r2SCAN predicts that Co₆TiTa in No. 25 (remark: doubtful) has a net magnetization of 0.88 μB/atom. HSE06 gives silver niobium oxide in No. 148 a calculated E_gap of 3.87 eV. In the lab, AgNbO3 (phase not stated) shows a band gap of 2.86 eV. r2SCAN+SOC predicts that PtRh₂Zr₃ in No. 123 has an E_form of -0.85 eV/atom. AK13 gives Hg₇CdS₆Se₂ in No. 156 a hole eff. mass (directional harmonic avg.) of 0.219 mₑ. HSE06+D3(BJ) predicts that hafnium triselenide in No. 11 (-3% biaxial strain in the (001) plane) (remark: doubtful) has a calculated min. direct gap of 0.930 eV. LDA gives titanium sesquioxide in No. 206 (remark: doubtful) a mean atomic volume of 10.2 Å3/atom. When Ti2O3 (R-3c) is measured, the volume is 10.44 Å³/atom (diffraction). SevenNet-l3i5 (machine-learned potential) predicts that MnRuP in P-62m (remark: not the ground state; without LO-TO splitting) has a maximum zone-center phonon frequency (no LO-TO splitting) of 425 1/cm. r2SCAN+rVV10 predicts that FeF4 in I-42m has a mean atomic volume of 12.4 Å3/atom. rev-vdW-DF2 gives ScGe2BiS5 in R3m an E_form of -0.81 eV/atom. PBEsol gives Zn₃Ag₅ in No. 10 a bulk modulus B0 of 114 GPa. PET-OMat-S (machine-learned potential) gives SnCdZn₆Ca₈ in No. 65 an E_form of -0.32 eV/atom. MACE-MPA-0 (machine-learned potential) gives Zr₇Mg in No. 71 an E_form of 0.03 eV/atom.